DFT results

C6H8N8O8 (#12) by rVV10 => volume 9.5 Å³/atom; vs observed: volume 9.69 Å³/atom (294 K, diffraction)
Al5N3As2 (#5) by HSE06 hybrid DFT => volume 14.2 Å³/atom
YbRh3B2 (#191) by MACE-MPA-0 (machine-learned potential) => volume 13.2 Å³/atom
CIF3 (#36), under biaxial strain of +1.5% in the (010) plane by PBEsol+D3 => volume 19.1 Å³/atom
1T-PdS2 by vdW-DF-cx => volume 16.6 Å³/atom; vs observed: PdS2 (Pbca): volume 18.99 Å³/atom (diffraction)
NiVO4 (#74), under biaxial strain of +2.4% in the (001) plane by r2SCAN meta-GGA => volume 10.1 Å³/atom
HfFeNi6 (P4/mmm) by CHGNet 0.3.0 (machine-learned potential) => volume 11.9 Å³/atom
La5Ag4Cd (P4/mmm) by DFT (PBEsol) => volume 26.9 Å³/atom